Compound, Symmetry, System, Method, Remark, ΔHf [eV atom⁻¹], measured
Na3AlGeSe, Ima2, -, PBEsol, -, -0.45, -
BaSrTiSnO6, Pmmm, -, PBEsol, -, -2.77, -
BiSb3Te6, Pm, -, LDA, -, -0.14, -
AlIn5Ga2Te3Se5, Pm, -, PBE+D3(BJ), -, -0.40, -
Ga4AlP5, I-4m2, -, PBEsol, -, -0.44, -
Ca2Pb3Sn3, P-4m2, -, PBE, -, -0.35, -
CoNiGeSi, P21, -, PBE, -, -0.33, -
BaPbAlTaO6, F-43m, -, revPBE, -, -2.42, -
SrCaPbTiO6, I-4, -, SCAN, doubtful: it includes the strain energy of another functional's geometry, -2.68, -
CoNiCu2, I-4m2, -, SevenNet-0 (machine-learned potential), -, 0.10, -
NaLaHf2O6, I-42m, -, MACE-MPA-0+D3(BJ) (machine-learned potential), -, -3.50, -
LiFeP, P4/nmm, -, PBEsol, doubtful: it includes the strain energy of another functional's geometry, -0.71, -
TaNb5Fe7, R3m, -, PBEsol, -, -0.18, -
PbGeO2, Pc, -, MACE-MPA-0 (machine-learned potential), doubtful: it includes the strain energy of another functional's geometry, -1.33, -
CsK3Pt2C4, P3m1, -, PBE, -, -0.13, -
BiSbSeTe2, P21/m, "free-standing 2D crystal, 1 ML", r2SCAN+rVV10, doubtful: it includes the strain energy of another functional's geometry, -0.22, -
Y3Sc2InN6, Cm, -, PBEsol, -, -1.58, -
AlBCO, P3m1, -, SevenNet-0 (machine-learned potential), doubtful: it includes the strain energy of another functional's geometry, -1.13, -
spinel CdAl2O4, Fd-3m, -, PBE, doubtful: it includes the strain energy of another functional's geometry, -2.54, "formation enthalpy = -1917 kJ/mol (298 K, Kubaschewski's thermochemical tables)"
Zr2PtZn, P4mm, -, r2SCAN, doubtful: it includes the strain energy of another functional's geometry, -0.61, -
MgCd3O4, Cmc21, -, PBEsol, -, -1.42, -
Sn3SiO8, P2, -, PBE, doubtful: it includes the strain energy of another functional's geometry, -1.82, -
rock-salt PbTe, -, -, PET-MAD-S 1.6 (machine-learned potential), -, -0.53, "formation enthalpy = -68.6 kJ/mol, or -0.355 eV/atom (cubic, 298 K)"
In3Al2GaN6, P31m, -, PET-OMAD-S (machine-learned potential), -, -0.51, -
ZnSnO3, C2/m, -, PBEsol, -, -1.60, -
Mg2SnSiN4, P21, -, rev-vdW-DF2, doubtful: it includes the strain energy of another functional's geometry, -0.89, -
Sn3Si3Ge2, P1, -, PBE, -, 0.25, -
L12 PdPt3, -, -, MACE-MPA-0 (machine-learned potential), -, -0.03, -
YScAl2O6, R3, -, rSCAN, doubtful: it includes the strain energy of another functional's geometry, -3.52, -
Al4InP3Sb2, Cm, -, PBE, -, -0.34, -
MgHgTe2, R3m, -, PET-OMAD-S (machine-learned potential), -, -0.47, -
SnBiSbTe4, C2/m, -, PBEsol, doubtful: it includes the strain energy of another functional's geometry, -0.19, -